Calculated properties

formula, symmetry, functional, formation energy [eV per atom], expt.
monoclinic scandium oxide fluoride, "P2_1/c, No. 14", r²SCAN, -4.08, -
KInO2, R-3m, HSE06, -1.59, -
antiperovskite Lu3InN, Pm-3m, r²SCAN, -1.14, -
B2Ir2Mg, "I4/mmm, No. 139", r²SCAN, -0.37, -
cubic K2SiF6, Fm-3m, r²SCAN, -3.42, "formation enthalpy = -2956 kJ/mol (298.15 K, National Bureau of Standards evaluated thermochemical data)"
actinium dihydride, "Fm-3m, No. 225", r²SCAN, -0.69, -
PtScSi, "Pnma, No. 62", r²SCAN, -1.27, -
lithium metagermanate, "Cmc2_1, No. 36", HSE06, -2.04, -
NaTaF6, Fm-3m, r²SCAN, -3.47, -
CeNiAl2, Cmcm, r²SCAN, -0.58, -
Cu2KSe4Ta, "Ama2, No. 40", r2SCAN+rVV10, -0.83, -
hexagonal lithium zinc antimonide, "P6_3mc, No. 186", r²SCAN, -0.45, -
Sr2AlNbO6, Fm-3m, r²SCAN, -3.31, -
alpha-lithium metagallate, "R-3m, No. 166", HSE06, -2.05, -
Cl6Cs2KLu, "Fm-3m, No. 225", r2SCAN+rVV10, -2.52, -
KZnSb, P63/mmc, r2SCAN+rVV10, -0.50, -